crawfordite (Na3Sr(CO3)(PO4)): calculated and measured properties

Density: calculated: DFT (r2SCAN) 3.14 g/cm³ | measured: 3.05 g/cm³ (crawfordite, natural sample, about 0.81 Sr per formula)
Volume: calculated: DFT (r2SCAN) 12.68 Å³/atom | measured: 12.51 Å³/atom (diffraction)